{"compound": "yttrium cobalt tin antimonide YCo4Sn3Sb9", "space_group": "Cm", "method": "r2SCAN+rVV10", "mass per unit volume [g/cc]": 7.91, "crystal binding energy relative to isolated atoms [eV per atom]": 3.73}
{"compound": "niobium iron tin telluride Nb2Fe2SnTe", "space_group": "P-4m2", "method": "HSE", "computed Eg (direct) [eV]": 1.65}
{"compound": "In3TaSe4", "space_group": "I-43m", "method": "r2SCAN+rVV10", "bulk modulus K [GPa]": 25}
{"compound": "SiTeZr", "space_group": "P4/nmm", "method": "r2SCAN+D4", "bulk modulus K [GPa]": 48, "measured": "bulk modulus = 40.9 GPa (single crystal, high-pressure single-crystal X-ray diffraction)"}
{"compound": "barium cadmium cobalt oxide Ba3CdCo2O6", "space_group": "C2", "system": "element: Co", "method": "PBEsol+U+V", "mean linear-response U [eV]": 7.66, "average metal–ligand intersite Hubbard V from linear response [eV]": 1.39, "d-projected weight at the valence-band maximum (VBM) within PBEsol+U+V [%]": 18}
{"compound": "sodium gold phosphide Na2AuP", "space_group": "C2/c", "method": "HSE", "enthalpy of formation [eV per atom]": -0.5}
{"compound": "gamma-B3BiO6", "method": "MPB, on r2SCAN with the gap of HSE06", "shortest anomalous-dispersion wavelength λ_min of a waveguide [nm]": 626}
{"compound": "ZrPdPt2 intermetallic", "space_group": "Cmcm", "method": "r²SCAN", "net magnetic moment μ [Bohr magnetons per atom]": 0.0}
{"compound": "AlB2-type B2Ta", "space_group": "P6/mmm", "system": "spin-orbit: if heavy", "method": "Eliashberg theory (on r2SCAN's linear response, with PBEsol's spin-orbit correction)", "intrinsic coherence length ξ0 (r²SCAN, SOC-corrected where applicable) [nm]": 37, "superconducting gap variation across the Fermi surface (r2SCAN, SOC-corrected where applicable) [%]": 43, "λ × mean-squared phonon energy from r2SCAN (SOC correction included, if any) [meV²]": 1664}
{"compound": "Ni2Ir2Pt intermetallic", "space_group": "I4/mmm", "method": "GGA-PBEsol", "net magnetic moment μ [Bohr magnetons per atom]": 0.0}
{"compound": "Dy4MgRu intermetallic", "space_group": "F-43m", "method": "r²SCAN", "width of the energy window where the principal components of Re ε differ in sign [eV]": 0.00, "C*ab": 3, "color coordinate L*": 80, "a* value": -3, "CIE b*": -1, "minimum plasma energy over polarizations [eV]": 1.06}
{"compound": "lutetium nickel carbide Lu3NiC4", "space_group": "Immm", "method": "r²SCAN", "net magnetic moment μ [Bohr magnetons per atom]": 0.0}
{"compound": "O4SbSc", "space_group": "Cmmm", "method": "r2SCAN, quasi-harmonic to first order", "mean linear thermal expansion coefficient at 300 K from r2SCAN [ppm/K]": 4.1, "linear thermal expansivity α averaged from 300 K to 1000 K using the r2SCAN meta-GGA [ppm/K]": 5.5, "r2SCAN Grüneisen parameter γ at 300 K": 0.88, "r2SCAN thermal pressure coefficient at 300 K [MPa/K]": 2.24}
{"compound": "TaW2ReS8", "space_group": "Cmcm", "method": "HSE06+D3", "computed bandgap energy [eV]": 1.0}
{"compound": "LiZnInAsP", "space_group": "Pmm2", "method": "r2SCAN, without spin-orbit coupling, averaged at 300 K", "average hole effective mass [mₑ]": 0.25}
{"compound": "CuNi3O7", "space_group": "P-1", "method": "r²SCAN", "enthalpy of formation [eV per atom]": -0.8}
{"compound": "lithium strontium germanide Li2Sr3Ge3", "space_group": "Cmcm", "method": "r2SCAN+rVV10", "shear modulus [GPa]": 23, "E [GPa]": 58}
{"compound": "yttrium magnesium nitride Y3MgN", "space_group": "Pm-3m", "method": "Meep, on r2SCAN", "extinction ratio of the wire grid at 365 nm [dB]": 23.4, "transmittance of the wire-grid polariser at a wavelength of 365 nm [%]": 65}
{"compound": "Rb6Ba2Pd", "space_group": "P-3m1", "method": "r2SCAN+rVV10, from the Fermi surface", "⟨ħω_p⟩ [eV]": 3.17}
{"compound": "monoclinic CuO", "method": "r2SCAN+U", "shear modulus [GPa]": 29, "E [GPa]": 79, "measured": "shear modulus = 47 GPa (polycrystal, measured elastic data extrapolated to full density), Young's modulus = 125 GPa (polycrystal, measured elastic data extrapolated to full density)"}
{"compound": "CoAl2BO6", "space_group": "Pnma", "method": "r2SCAN+U", "bulk modulus K [GPa]": 218}
{"compound": "LaFe6Pd2TlSb24", "space_group": "R-3", "system": "temperature: 300", "method": "r²SCAN", "lattice thermal conductivity along the c axis at 300 K (BTE, r2SCAN) [W/m·K]": 2.33}
{"compound": "thallium calcium telluride Tl2CaTe2", "space_group": "R-3m", "system": "temperature: 600, bands: hse06, carriers: holes, doping: 19", "method": "AMSET without the carriers' screening of phonons (r2SCAN's bands fitted to HSE06's, with spin-orbit coupling)", "p-type Seebeck coefficient S (10¹⁹ cm⁻³, 600 K, AMSET) [uV/K]": 218, "p-type PF_max (AMSET, 600 K) [μW/(cm K²)]": 3.5, "peak thermoelectric power factor (PF) for holes along the most favorable axis calculated with AMSET at 600 K [μW/(cm K²)]": 3.7, "AMSET peak σS² along the most favorable axis divided by σS² along the least favorable axis at equal p-type doping and 600 K": 1.2, "ZT_max (p-type, T = 600 K, κph assumed)": 0.17}
{"compound": "BaBi2O4", "space_group": "C2/m", "method": "r2SCAN+rVV10", "ε(0)": 19}